Calculated properties

Tb<sub>2</sub>Mg<sub>3</sub>Ni<sub>2</sub> intermetallic [Cmmm]; r2SCAN meta-GGA; atomic volume 21.4 Å3/atom; vs experimental value: volume = 22.04 Å³/atom (295 K, diffraction)
LuTcO5 [I-4]; r2SCAN+rVV10; net spin moment 0.00 Bohr magnetons per atom
4H polytype of SiC containing 10^17 Ga dopant atoms/cm³ after growth at 1700 °C with anion share 1; VASP (PBEsol) (remark: in holes, at the solubility limit); log₁₀(doping limit/cm⁻³) 18.44
SrRuS2 [R-3m], (10-14) surface; r2SCAN meta-GGA; E<sub>vac</sub> − E<sub>VBM</sub> 3.51 eV
LuTeCl [C2/m]; TASK; theoretical TASK band gap indirectness (E<sub>dir</sub> − E<sub>g</sub>) 0.00 eV
lanthanum gold germanide La<sub>3</sub>Au<sub>4</sub>Ge<sub>4</sub> [Immm]; DFT (PBEsol); density 10.27 g/cm³; Fermi-level density of states 0.37 per eV per atom
thallium cadmium chloride Tl<sub>2</sub>CdCl<sub>4</sub> [C2/c]; r2SCAN meta-GGA; r2SCAN high-frequency relative permittivity 3.94
lithium aluminum sulfide Li<sub>3</sub>AlS<sub>3</sub> [C2/c]; r2SCAN+rVV10; density 1.92 g/cm³; decomposition energy (negative if stable) 11 meV atom⁻¹; cohesive energy per atom 4.02 eV atom⁻¹
nickel hafnium telluride NiHf<sub>2</sub>Te<sub>2</sub> [R3m]; r2SCAN+rVV10; density 9.03 g/cm³; cohesive energy per atom 5.09 eV atom⁻¹; Fermi-level density of states 0.313 per eV per atom
Ge-doped InP (1×10¹⁷ cm⁻³) under +0.32% strain; VASP (PBEsol); E<sub>b</sub> 76.6 meV; √⟨r²⟩ 1.66 nm; carrier freeze-out temperature 226 K
beryllium gallium telluride BeGa<sub>2</sub>Te<sub>4</sub> [I-4], (102)-oriented surface, against: TiO2; HSE06, with the vacuum from r2SCAN+rVV10; ionization potential from the HSE06 hybrid functional 5.58 eV; E<sub>vac</sub> − E<sub>C</sub> (HSE06) 4.00 eV
TbNiHg intermetallic [Cmcm], (010)-oriented surface; learned potential, on a structure that it relaxed and DFT didn't; hydrogen adsorption energy predicted by a machine-learning interatomic potential on a structure optimised by the potential rather than by DFT 0.01 eV; adsorption energy of CH<sub>3</sub> predicted by a machine-learned interatomic potential on its own optimized structure, with no DFT optimization 1.02 eV; machine-learning force field (MLFF) ΔE<sub>ads</sub>(H) − ΔE<sub>ads</sub>(CH<sub>3</sub>) after MLFF relaxation with no DFT refinement -1.00 eV
SiO2: α-quartz with 2 N, 1 P and 1 H added, and 1 O and 1 Si removed, in charge state +1, structure fa58e4; r2SCAN meta-GGA; net change in energy since the start -1.94 eV
radium barium zirconium oxide Ra<sub>2</sub>BaZrO<sub>5</sub> [P4mm]; r2SCAN meta-GGA; percentage of total facet area from the dominant form in the equilibrium morphology 50 %; crystal elongation from the Wulff construction 1; E<sub>f</sub> of a 5 nm nanoparticle -3.034 eV atom⁻¹
Ba<sub>2</sub>TeI<sub>2</sub> [P-3m1]; r2SCAN+rVV10; net spin moment 0.00 Bohr magnetons per atom
η-Hf3N2 [R-3m]; r2SCAN meta-GGA; net spin moment 0.00 Bohr magnetons per atom
LiCo2Ge [Fm-3m]; r2SCAN meta-GGA; density 7.61 g/cm³; decomposition energy (negative if stable) 95 meV atom⁻¹; cohesive energy per atom 3.80 eV atom⁻¹; Fermi-level density of states 0.33 per eV per atom
Ni<sub>12</sub>Ge<sub>3</sub>Si<sub>3</sub>C [Pm], spin-unpolarized; r2SCAN meta-GGA; atomic volume 11.2 Å3/atom
plutonium palladium silicide PuPd<sub>2</sub>Si<sub>2</sub> [I4/mmm]; r2SCAN meta-GGA; site magnetic moment (max.) 4.90 μB; saturation magnetic polarisation J<sub>s</sub> 0.00 T; magnitude of the spin polarisation P at the Fermi energy 0.0 %; energy advantage of parallel spin alignment over the best alternative arrangement -30 meV per magnetic atom
wurtzite CuH; r2SCAN meta-GGA; E<sub>f</sub> 0.12 eV atom⁻¹; vs experimental value: formation enthalpy = 5.1 kcal/mol (298 K)
sodium yttrium oxide NaYO<sub>2</sub> [R-3m]; DD-r2SCANH with spin-orbit coupling; offset of the lowest direct gap above the band gap computed with DD-r²SCANH 0.00 eV
actinium gallium silicide AcGaSi [P2<sub>1</sub>3], (100)-oriented surface; r2SCAN meta-GGA; E<sub>vac</sub> − E<sub>F</sub> 3.34 eV
lithium osmium oxide Li<sub>2</sub>OsO<sub>5</sub> [I4mm]; r2SCAN+rVV10; atomic volume 12.8 Å3/atom
boron-doped diamond (C) with [B] = 10^17.4 cm⁻³ grown at 1100 °C; VASP (PBEsol) (remark: an upper limit); log10 of the compensating charge density in cm⁻³ 12
molybdenum phosphide MoP<sub>2</sub> [C2/m]; r2SCAN meta-GGA; E<sub>f</sub> -0.52 eV atom⁻¹
potassium sodium aluminum oxide K<sub>4</sub>NaAlO<sub>4</sub> [I222]; HSE06 hybrid DFT; theoretical minimum direct band gap 4.31 eV
TaTl<sub>2</sub>OF<sub>5</sub> [Cm]; HSE06 hybrid DFT; theoretical minimum direct band gap 5.66 eV
MgSO<sub>4</sub> [R-3c]; r2SCAN meta-GGA; net spin moment 0.00 Bohr magnetons per atom
molybdenum aluminum germanide MoAlGe [Fdd2]; r2SCAN meta-GGA; E<sub>f</sub> -0.26 eV atom⁻¹
body-centered tetragonal ZnO(100) surface; learned potential, on a structure that it relaxed and DFT didn't; MLIP adsorption energy of OH (MLIP-relaxed structure) 2.30 eV
ordered Mg<sub>0.5</sub>Cd<sub>0.5</sub>SiSe<sub>3</sub> [C222]; r2SCAN meta-GGA; density 4.14 g/cm³; decomposition energy (negative if stable) 56 meV atom⁻¹; cohesive energy per atom 3.44 eV atom⁻¹
ordered Ba<sub>0.5</sub>Ca<sub>0.5</sub>O [R-3m]; r2SCAN meta-GGA; density 5.03 g/cm³; decomposition energy (negative if stable) 100 meV atom⁻¹; cohesive energy per atom 5.34 eV atom⁻¹